Simulation summary

PET-MAD-S 1.6 (machine-learned potential) predicts that tetragonal In4Ga2N3As3 (space group P-4m2) (remark: without LO-TO splitting) has a highest zone-center phonon of 491 cm⁻¹.
PET-OMat-S (machine-learned potential) gives CsCl-type iron rhodium (remark: without LO-TO splitting) a highest zone-center phonon of 191 cm⁻¹.
EAM (force field) predicts that cubic ZrFePt4 (space group F-43m) (remark: without LO-TO splitting) has a highest zone-center phonon of 228 cm⁻¹.
PET-MAD-S 1.6+D3(BJ) (machine-learned potential) predicts that hexagonal RbPbBi (space group P63mc) (remark: without LO-TO splitting) has a highest zone-center phonon of 116 cm⁻¹.
PET-OMat-S (machine-learned potential) predicts that tetragonal Sc2Pd11AuIn2 (space group I4/mmm) (remark: without LO-TO splitting) has a highest zone-center phonon of 214 cm⁻¹.
r²SCAN predicts that HfPd2In (space group P4/mmm) (+0.75% uniaxial strain along [100]) (remark: without LO-TO splitting) has a highest zone-center phonon of 164 cm⁻¹.
GGA-PBEsol predicts that monoclinic BaPtP6 (space group C2/m) (remark: without LO-TO splitting) has a highest zone-center phonon of 472 cm⁻¹.
HSE gives rhombohedral Ba2Pd6GaAs (space group R-3m) (remark: without LO-TO splitting) a highest zone-center phonon of 275 cm⁻¹.
PBEsol+D3(BJ)-ATM gives YbB12 (space group Fm-3m) (on the lattice of PuB12) (remark: without LO-TO splitting) a highest zone-center phonon of 1084 cm⁻¹.
PET-OMat-S (machine-learned potential) predicts that tetragonal Fe7Pt2Pd5 (space group P4/mmm) (remark: without LO-TO splitting) has a highest zone-center phonon of 243 cm⁻¹.
rVV10 predicts that triclinic C6H6N2O2Te (space group P-1) (at p = 1.5 GPa) (remark: without LO-TO splitting) has a highest zone-center phonon of 3332 cm⁻¹.
r²SCAN predicts that trigonal Ca2OF2 (space group P-3m1) (remark: without LO-TO splitting) has a highest zone-center phonon of 411 cm⁻¹.
r2SCAN+D3(BJ) predicts that C5H5NO3S (space group P21/c) (at 6 GPa) (remark: without LO-TO splitting) has a highest zone-center phonon of 3332 cm⁻¹.
rev-vdW-DF2 predicts that orthorhombic silicon diselenide (-1.5% (001) biaxial strain) (remark: without LO-TO splitting) has a highest zone-center phonon of 483 cm⁻¹. When unstrained SiSe2 (bulk chain structure of edge-sharing tetrahedra, Ibam) is measured, the highest zone-centre phonon is 515 cm⁻¹ (Raman).
PET-OMat-S (machine-learned potential) predicts that tetragonal Cr8Os (space group I4/mmm) (remark: without LO-TO splitting) has a highest zone-center phonon of 338 cm⁻¹.
GGA-PBEsol gives trigonal RuCoAg2Al6 (space group P3m1) (remark: without LO-TO splitting) a highest zone-center phonon of 383 cm⁻¹.
GGA-PBEsol predicts that monoclinic Bi2ScS4Cl (space group C2/m) (remark: without LO-TO splitting) has a highest zone-center phonon of 304 cm⁻¹.
GGA-PBEsol predicts that orthorhombic AuPd4In (space group Cmmm) (remark: without LO-TO splitting) has a highest zone-center phonon of 198 cm⁻¹.
MACE-MPA-0 (machine-learned potential) gives rhombohedral Cd6MnTe7 (space group R3m) (remark: without LO-TO splitting) a highest zone-center phonon of 174 cm⁻¹.
WC predicts that cubic TaCoSi (space group F-43m) (remark: without LO-TO splitting) has a highest zone-center phonon of 350 cm⁻¹.
GGA-PBEsol predicts that cubic Ni3Ag (space group Pm-3m) (remark: without LO-TO splitting) has a highest zone-center phonon of 268 cm⁻¹.
GGA-PBEsol predicts that hexagonal plutonium disilicide (space group P6/mmm) (remark: not the ground state; without LO-TO splitting) has a highest zone-center phonon of 448 cm⁻¹.
PET-OMAD-S (machine-learned potential) gives triclinic Li2TlGaSe2Te2 (space group P1) (remark: without LO-TO splitting) a highest zone-center phonon of 424 cm⁻¹.
MACE-MPA-0 (machine-learned potential) gives trigonal Rh3CuAl2 (space group P3m1) (remark: without LO-TO splitting) a highest zone-center phonon of 331 cm⁻¹.